Calculated properties

TaNbO₅ (Pm, monoclinic) (+2% uniaxial strain along [100]) was studied in PET-MAD-S 1.6 (machine-learned potential), where its average volume per atom equals 14 Å^3/atom.

Sn₄Se₅S₃ (Cm, monoclinic) was studied in PBE+D3(BJ), where its average volume per atom equals 24 Å^3/atom.

Within DFT (r2SCAN), NbRu (P4/mmm, tetragonal) is found to have an average volume per atom of 16 Å^3/atom. In experiments on it, the volume is 15.88 Å³/atom (diffraction).

Within DFT-PBE, ZrAgZnC2 (I-4m2) is found to have an average volume per atom of 19 Å^3/atom.

Within MACE-MPA-0 (machine-learned potential), MoMnHgAl₉ (P6̄m2, hexagonal) is found to have an average volume per atom of 17 Å^3/atom.

H₂ZrWO₆ (R3̄, rhombohedral) was studied in PET-OMAD-S (machine-learned potential), where its average volume per atom equals 9 Å^3/atom.

PbO (Pmn21) (-1.6% biaxial strain in the (010) plane) was studied in DFT (LDA) (remark: doubtful), where its average volume per atom equals 17 Å^3/atom. Measurements on unstrained PbO (P4/nmm) find a volume of 19.65 Å³/atom (30 K, diffraction).

GeSb₂S₄ (I4̄m2, tetragonal) (at 1 GPa) was studied in r2SCAN+SOC, where its average volume per atom equals 23 Å^3/atom.

Within Stillinger-Weber (force field), wurtzite CdTe (P6₃mc, hexagonal) is found to have an average volume per atom of 34 Å^3/atom. When CdTe (F-43m) is measured, the volume is 34.01 Å³/atom (diffraction).

Eu3GaO (Pm-3m) (+1.5% uniaxial strain along [111]) was studied in DFT-PBE, where its average volume per atom equals 24 Å^3/atom.

Within r2SCAN+D3(BJ), ZrSeS (P3̄m1, trigonal) is found to have an average volume per atom of 24 Å^3/atom.

TlInV₂O₆ (R3̄, rhombohedral) (R-3 order with 0% unlike pairs) was studied in DFT-PBEsol, where its average volume per atom equals 24 Å^3/atom.

Within CHGNet 0.3.0 (machine-learned potential), M-type LuTaO₄ (C2/c, monoclinic) (-1% biaxial strain in the (010) plane) is found to have an average volume per atom of 12 Å^3/atom. Measurements on unstrained LuTaO4 (P2/c) find a volume of 11.92 Å³/atom (diffraction).

Within DFT-PBEsol, fluorite-type AuGa₂ is found to have an average volume per atom of 19 Å^3/atom. Measurements on it find a volume of 18.57 Å³/atom (diffraction).

Within SevenNet-l3i5 (machine-learned potential), FeCoPdNi (Pmmm, orthorhombic) (+3% uniaxial strain along [010]) is found to have an average volume per atom of 12 Å^3/atom.

Within DFT (r2SCAN), HfTi2Ta3N6 (Pmm2) (+1.5% uniaxial strain along [001]) is found to have an average volume per atom of 11 Å^3/atom.